| Formula | Symmetry | System | Theory | Mean atomic volume [Å³ per atom] | experiment |
|---|---|---|---|---|---|
| ε-NbN | P6_3/mmc | initial space group P63/mmc, form 1 | optB86b-vdW | 11 | NbN (Fm-3m): volume 10.52 Å³/atom (diffraction) |
| CaFe2O4-type CaCo2O4 | - | - | LDA | 9 | - |
| ScLuTa2O8 | P2 | under uniaxial strain of -1.5% in the [001] direction | PET-OMat-S (machine-learned potential) | 12 | - |
| AlGaAs2 | P3m1 | - | PET-MAD-S 1.6 (machine-learned potential) | 23 | - |
| alpha-AgAlO2 | - | under uniaxial strain of -2.4% in the [0001] direction | GGA-PBEsol | 11 | unstrained AgAlO2 (P63/mmc): volume 11.09 Å³/atom (diffraction) |
| Al2O3 | R-3 | - | GGA-PBEsol | 9 | Al2O3 (R-3c): volume 8.48 Å³/atom (diffraction) |
| KScO2 | R-3m | under uniaxial strain of +1.5% in the [1-100] direction | GGA-PBEsol | 14 | - |
| Ta3Nb2VN6 | Pm | -3% (100) biaxial strain | GGA-PBE | 10 | - |